Calculated properties

crystal & symmetry & system & theory & theoretical bandgap energy [eV] & lab value \\
\hline
CuIn₃K₂Se₆ & No. 15 & - & PBE & 0.66 & - \\
CaZn2N2 & P-3m1 & - & r²SCAN+D3 & 1.20 & band gap = 1.8 eV (trigonal P-3m1, powder, 300 K, diffuse reflectance) \\
titanite-type CaO₅Si₂ & - & - & HSE06+D3 & 7.17 & - \\
trigonal Cl₉Cs₃Sb₂ & No. 150 & geometry from r2SCAN plus rVV10 nonlocal correlation & PBEsol with ACBN0's U's & 2.86 & optical gap = 2.86 eV (single crystal, 295 K, UV-vis absorption edge) \\